Compound & Space group & System & Functional & Remark & Result & observed \\
\hline
AgNO3 & R-3c & - & PBEsol & - & lowest q = 0 optical phonon frequency ν$_{opt}$ (minus sign if imaginary) 17.85 1/cm; one-third of the trace of the high-frequency dielectric tensor 4.228; zero-frequency electronic refractive index (directional average) 2.056 & AgNO3 (Pbca): refractive index = 1.744 (293 K) \\
ZnMgSrN$_2$ & P2/c & - & PBE & - & volume 14.2 Å³ per atom & - \\
β-BiI & C2/m & +1.2% biaxial strain in the (100) plane & PET-MAD-S 1.6+D3(BJ) (machine-learned potential) & - & volume 41.2 Å³ per atom & unstrained BiI (C2/m): volume = 39.78 Å³/atom (diffraction) \\
SnSSe & P6$_3$mc & - & optB88-vdW & - & mean density of states in a window of roughly ±0.2 eV centred on E$_F$ 0.432 states/eV per atom & - \\
Ba3PbNb2O9 & P63/mmc & - & HSE06@PBE & - & calculated band gap 3.89 eV & - \\
CrMoAs$_4$ & P2 & - & PET-OMat-S (machine-learned potential) & - & volume 18.3 Å³ per atom & - \\
IrCu & P-6m2 & -2.25% uniaxial strain along [1-100] & PBEsol & - & volume 12.9 Å³ per atom & - \\
AlScYN$_3$ & Imm2 & - & SevenNet-l3i5+D3(BJ) (machine-learned potential) & - & volume 11.5 Å³ per atom & - \\
CuCdO$_2$ & Pmc2$_1$ & - & PET-OMat-S (machine-learned potential) & doubtful: it relaxed to a cell whose proportions differ from the given one's by over 8% & bulk modulus B$_0$ 77 GPa & - \\
AlZr$_2$Ti & R$\bar{3}$m & +1.6% uniaxial strain along [11-20] & PBE & - & mean density of states in a window of roughly ±0.4 eV centred on E$_F$ 1.009 states/eV per atom; largest local magnetic moment (spin contribution) 1.215 μ_B; strain energy 1.058 meV per atom; σ$_{uniaxial}$ (tensile > 0) 1.197 GPa & - \\
Sn$_3$ZrSe$_8$ & P$\bar{3}$m1 & -1.5% uniaxial strain along [1-100] & r²SCAN0 & - & calculated direct gap E$_g$,dir 1.552 eV & - \\
MoNbN$_2$ & Pmm2 & - & RPBE & - & mean density of states in a window of roughly ±0.2 eV centred on E$_F$ 0.417 states/eV per atom & - \\